DFT results

La2O2Te in I4/mmm, temperature: 300, carriers: holes, doping: 19 by derived from HSE06 and from r²SCAN's bands with HSE06's correction to the gap (with spin-orbit coupling) → calculated electronic band gap Eg with SOC included 2.57 eV
zinc-blende CdTe, temperature: 300, bands: hse06, carriers: electrons, doping: 19 by derived from HSE06 and from r²SCAN's bands fitted to HSE06's (with spin-orbit coupling) → calculated electronic band gap Eg with SOC included 1.19 eV; vs observed: band gap 1.4 eV (zincblende)
Rb2CuTaS4 in Fddd, temperature: 300, bands: hse06, carriers: holes, doping: 19 by derived from HSE06 and from r²SCAN's bands fitted to HSE06's (with spin-orbit coupling) → calculated electronic band gap Eg with SOC included 3.01 eV
SnHgLi2Te4 in I-42m, tetragonal by r²SCAN's bands with HSE06's correction to the gap (with spin-orbit coupling) → calculated electronic band gap Eg with SOC included 1.02 eV
NiGe2Se4 in P2/m, gap: HSE06, wavelength: 1550, thickness: 500 by HSE06, changed by as much as spin-orbit coupling changes PBE's → calculated electronic band gap Eg with SOC included 1.28 eV
ordered Ba0.5Sr0.5O in P63/mmc, hexagonal, temperature: 300, carriers: holes, doping: 19 by r²SCAN's bands with HSE06's correction to the gap (with spin-orbit coupling) → calculated electronic band gap Eg with SOC included 4.28 eV
tellurite (TeO2), temperature: 300, bands: hse06, carriers: holes, doping: 19 by derived from HSE06 and from r²SCAN's bands fitted to HSE06's (with spin-orbit coupling) → calculated electronic band gap Eg with SOC included 3.34 eV; vs observed: optical gap 3.7 eV (optical absorption)
CuHoS2 in P3m1, trigonal, temperature: 300, carriers: holes, doping: 19 by derived from HSE06 and from r²SCAN's bands with HSE06's correction to the gap (with spin-orbit coupling) (remark: 4f levels left out) → calculated electronic band gap Eg with SOC included 2.23 eV
HfCaBr6 in P-31m, trigonal by derived from HSE06 and from r²SCAN's bands with HSE06's correction to the gap (with spin-orbit coupling) → calculated electronic band gap Eg with SOC included 3.71 eV
CaSiAsBr3 in P3m1, trigonal, temperature: 300, carriers: holes, doping: 19 by r²SCAN's bands with HSE06's correction to the gap (with spin-orbit coupling) → calculated electronic band gap Eg with SOC included 2.36 eV
Sn2KRbO3 in R-3m, rhombohedral, temperature: 300, carriers: holes, doping: 19 by derived from HSE06 and from r²SCAN's bands with HSE06's correction to the gap (with spin-orbit coupling) → calculated electronic band gap Eg with SOC included 1.63 eV
WTaKN4 in I-4, tetragonal, temperature: 300, bands: hse06, carriers: holes, doping: 19 by derived from HSE06 and from r²SCAN's bands fitted to HSE06's (with spin-orbit coupling) → calculated electronic band gap Eg with SOC included 2.65 eV
SnSr3Te4 in I4/mmm, tetragonal, gap: HSE06, wavelength: 589, thickness: 500 by HSE06 (with r²SCAN's spin-orbit coupling added) → calculated electronic band gap Eg with SOC included 1.24 eV, calculated offset of the smallest direct gap above the band gap in the presence of spin-orbit interaction 0.00 eV
CuBSeS in I212121, orthorhombic, temperature: 300, bands: hse06, carriers: holes, doping: 19 by derived from HSE06 and from r²SCAN's bands fitted to HSE06's (with spin-orbit coupling) → calculated electronic band gap Eg with SOC included 2.55 eV
AlZn2CuS4 in I-42m, tetragonal, temperature: 300, bands: hse06, carriers: holes, doping: 19 by derived from HSE06 and from r²SCAN's bands fitted to HSE06's (with spin-orbit coupling) → calculated electronic band gap Eg with SOC included 3.08 eV
MgIBr in R3m, rhombohedral by derived from HSE06 and from r²SCAN's bands with HSE06's correction to the gap (with spin-orbit coupling) → calculated electronic band gap Eg with SOC included 3.88 eV
CaHI in P4/nmm, tetragonal by derived from HSE06+D3 and from r²SCAN's bands with HSE06+D3's correction to the gap (with spin-orbit coupling) → calculated electronic band gap Eg with SOC included 3.74 eV
BaMgBiCl in P4/nmm, temperature: 300, bands: hse06, carriers: electrons, doping: 19 by derived from HSE06 and from r²SCAN's bands fitted to HSE06's (with spin-orbit coupling) → calculated electronic band gap Eg with SOC included 1.00 eV
PtAs2 in Pa-3, gap: HSE06, wavelength: 589, thickness: 500 by HSE06, changed by as much as spin-orbit coupling changes PBE's → calculated electronic band gap Eg with SOC included 0.64 eV; vs observed: band gap 0.5 eV (polycrystal, thermal gap, approximate, sintered sample, resistivity vs temperature)
ZrNa2S3 in C2/m, monoclinic, temperature: 300, bands: hse06, carriers: holes, doping: 19 by derived from HSE06 and from r²SCAN's bands fitted to HSE06's (with spin-orbit coupling) → calculated electronic band gap Eg with SOC included 2.68 eV
Ho2SeS2 in Immm, orthorhombic by derived from HSE06 and from r²SCAN's bands with HSE06's correction to the gap (with spin-orbit coupling) (remark: 4f levels left out) → calculated electronic band gap Eg with SOC included 2.56 eV
SrPb3Ti4O12 in I4mm, temperature: 300, bands: hse06, carriers: holes, doping: 19 by derived from HSE06 and from r²SCAN's bands fitted to HSE06's (with spin-orbit coupling) → calculated electronic band gap Eg with SOC included 3.17 eV
BeMgGeSe4 in I-4, tetragonal, temperature: 300, carriers: holes, doping: 19 by derived from HSE06 and from r²SCAN's bands with HSE06's correction to the gap (with spin-orbit coupling) → calculated electronic band gap Eg with SOC included 2.48 eV
Cd3AgLuSe5 in P3m1, trigonal, temperature: 300, bands: hse06, carriers: electrons, doping: 19 by derived from HSE06 and from r²SCAN's bands fitted to HSE06's (with spin-orbit coupling) → calculated electronic band gap Eg with SOC included 1.44 eV